Crystal  Space group  Case  observed  Method  Remark  Result
LuLaO3  P3m1, trigonal  -  LuLaO3 (perovskite, Pnma): optical gap 5.6 eV  HSE06@PBE  -  computed band gap Eg 5.98 eV
Sc2GeSb2Se7  P-3m1, trigonal  +1.5% (0001) biaxial strain, out-of-plane dimension fixed  -  DFT (LDA)  -  computed band gap Eg 0.40 eV
ZnSiO3  Pnma, orthorhombic  -  -  DFT (PBEsol)  without LO-TO splitting  highest phonon wavenumber at q = 0 (without LO–TO splitting) 816 cm^-1
zinc-blende ZnS  -  biaxially strained by +1% in the (111) plane  unstrained ZnS (sphalerite, F-43m): band gap 3.6 eV (at Γ)  GW (G0W0@PBE)  -  computed band gap Eg 3.25 eV
AlCl3  -  sheet, +1% biaxial strain in its plane  -  DFT (r2SCAN)  without LO-TO splitting  highest phonon wavenumber at q = 0 (without LO–TO splitting) 488 cm^-1
InGa3Se3S  P3m1  -0.8% biaxial strain in the (0001) plane  -  DFT (LDA)  -  computed smallest direct gap 0.805 eV
NbTaAgLiO6  R3, rhombohedral  +1% uniaxial deformation along [1-100]  -  DFT (PBE)  doubtful  CBM effective mass 1.21 m0
CaF2  Pnma  -  -  DFT (PBEsol)  -  direction-averaged hole mass mh (harmonic mean) 2.148 m0
In6PAs3Sb2  P3m1, trigonal  biaxially strained by -3.6% in the (0001) plane  -  PBE+D4  -  computed band gap Eg 0.00 eV
SnMgO2  P3m1, trigonal  -  -  DFT (r2SCAN)  doubtful: it includes the strain energy of another functional's geometry  formation energy from the elements -1.85 eV per atom
LuPO4  I4_1/amd, tetragonal  lattice fixed to that of LuVO4  -  DFT (PBEsol)  doubtful  direction-averaged hole mass mh (harmonic mean) 2.886 m0
GeSb2S2Te2  Cm, monoclinic  at p = 1.5 GPa  -  DFT (LDA)  -  computed band gap Eg 0.00 eV
CrCuAsCl  R3m, rhombohedral  lattice fixed to that of CuCrAsBr  -  DFT (PBE)  -  highest spin moment of any atom 3.102 μB
YNaSi2O6  P4/mmm, tetragonal  at p = 4 GPa  -  PET-OMAD-S (machine-learned potential)  -  V/N 8.9 Å³ per atom
SnCa2O4  Pbam, orthorhombic  -  volume 13.02 Å³/atom (diffraction)  rigid-ion Morse (force field)  -  V/N 13.2 Å³ per atom
ordered GeS0.25Se0.75  Pm, monoclinic  -  GeS0.25Se0.75 (alloy, Pnma): band gap 1.27 eV (nanostructure, diffuse reflectance)  HSE06@PBE  -  computed band gap Eg 1.44 eV
ordered AlSe0.625S0.375  P3m1, trigonal  lattice fixed to that of Ga8Se5S3  -  PBE+D3(BJ)  -  mean NN distance 2.410 Å; mean distance between the aluminum site and the 4 closest atoms 2.447 Å
Ru9Nb2Ta  Cmmm, orthorhombic  biaxially strained by +1.6% in the (100) plane  -  DFT (PBEsol)  -  V/N 14.6 Å³ per atom
SnZnCu2O4  P-3m1, trigonal  biaxially strained by -1% in the (0001) plane  -  SevenNet-0 (machine-learned potential)  -  energy relative to the unstrained structure 1.048 meV atom⁻¹; average of the two in-plane principal stresses (tension taken as positive) -1.226 GPa
fluorite-type CuAl2  Fm-3m, cubic  biaxially strained by +1.5% in the (001) plane  -  DFT (PBEsol)  without LO-TO splitting  highest phonon wavenumber at q = 0 (without LO–TO splitting) 300 cm^-1
Nb2CP MAX phase  -  -  -  MACE-MPA-0 (machine-learned potential)  -  V/N 13.7 Å³ per atom
Nb2BiSbS4  P-3m1, trigonal  +1% (0001) biaxial strain, out-of-plane dimension fixed  -  DFT (PBEsol)  -  computed band gap Eg 0.00 eV
quartz (SiO2)  P3_221, trigonal  biaxially strained by -1.5% in the (0001) plane  unstrained SiO2 (α-quartz, P3121): static permittivity 4.6 (single crystal)  DFT (PBEsol)  -  static dielectric constant κ 4.7
ordered Mg0.5Cd0.5PbO2  Pm, monoclinic  sheared by +3.6% between the [001] and [010] axes  -  HSE06@PBE  -  computed band gap Eg 2.96 eV